We ran r²SCAN on Mg$_{2}$SnGeN$_{4}$ in Pmn2$_{1}$, No. 31 (at a temperature of 300 K) and found that its lattice thermal conductivity is 52 W/(m K), its isotopically pure lattice thermal conductivity is 57 W/(m K), its lattice thermal conductivity in 100 nm grains is 16 W/(m K), its lattice thermal diffusivity is 23 mm²/s, its isochoric heat capacity is 2.30 MJ/(m³ K) and its heat capacity weighted anharmonic linewidth percent of frequency is 0.39.
When BaIn$_{2}$O$_{4}$ in P2$_{1}$/m, No. 11 (at a temperature of 600 K) is calculated with r²SCAN, the lattice thermal conductivity is 3.0 W/(m K), the isotopically pure lattice thermal conductivity is 3.0 W/(m K), the lattice thermal conductivity in 100 nm grains is 2.4 W/(m K), the lattice thermal diffusivity is 1.2 mm²/s, the isochoric heat capacity is 2.51 MJ/(m³ K) and the heat capacity weighted anharmonic linewidth percent of frequency is 4.8.
We ran r²SCAN on ZnGa$_{2}$O$_{4}$ in Imma, No. 74 (at a temperature of 300 K) and found that its lattice thermal conductivity is 20 W/(m K), its isotopically pure lattice thermal conductivity is 20 W/(m K), its lattice thermal conductivity in 100 nm grains is 8.4 W/(m K), its lattice thermal diffusivity is 6.5 mm²/s, its isochoric heat capacity is 3.08 MJ/(m³ K) and its heat capacity weighted anharmonic linewidth percent of frequency is 1.7. Experimentally, ZnGa2O4 (Fd-3m) has a thermal conductivity of 22.1 W/(m K) (single crystal, 295 K, laser flash diffusivity).
When Cs$_{2}$S$_{3}$ in Cmc2$_{1}$, No. 36 (at a temperature of 300 K) is calculated with r2SCAN+rVV10, the lattice thermal conductivity is 0.68 W/(m K), the isotopically pure lattice thermal conductivity is 0.68 W/(m K), the lattice thermal conductivity in 100 nm grains is 0.56 W/(m K), the lattice thermal diffusivity is 0.59 mm²/s, the isochoric heat capacity is 1.16 MJ/(m³ K) and the heat capacity weighted anharmonic linewidth percent of frequency is 6.0.
When Cs$_{6}$InAs$_{3}$ in P2$_{1}$/m, No. 11 (at a temperature of 300 K) is calculated with r2SCAN+rVV10, the lattice thermal conductivity is 0.37 W/(m K), the isotopically pure lattice thermal conductivity is 0.37 W/(m K), the lattice thermal conductivity in 100 nm grains is 0.33 W/(m K), the lattice thermal diffusivity is 0.35 mm²/s, the isochoric heat capacity is 1.05 MJ/(m³ K) and the heat capacity weighted anharmonic linewidth percent of frequency is 4.7.
We ran r²SCAN on KCr$_{5}$S$_{8}$ in C2/m, No. 12 (at a temperature of 600 K) and found that its lattice thermal conductivity (a) is 1.3 W/(m K), its lattice thermal conductivity (b) is 3.5 W/(m K) and its lattice thermal conductivity (c) is 1.1 W/(m K).
When Sr$_{2}$Fe$_{2}$OSe$_{2}$F$_{2}$ in I4/mmm, No. 139 (at a temperature of 600 K) is calculated with r²SCAN, the lattice thermal conductivity is 1.8 W/(m K), the isotopically pure lattice thermal conductivity is 1.8 W/(m K), the lattice thermal conductivity in 100 nm grains is 1.6 W/(m K), the lattice thermal diffusivity is 0.77 mm²/s, the isochoric heat capacity is 2.35 MJ/(m³ K) and the heat capacity weighted anharmonic linewidth percent of frequency is 6.0.
When Sr2Pd3O8 in C2/m (at 300 K) is calculated with r²SCAN, the lattice thermal conductivity is 12 W/(m K), the isotopically pure lattice thermal conductivity is 13 W/(m K), the lattice thermal conductivity in 100 nm grains is 6.9 W/(m K), the lattice thermal diffusivity is 5.4 mm²/s, the isochoric heat capacity is 2.30 MJ/(m³ K) and the heat capacity weighted anharmonic linewidth percent of frequency is 0.78.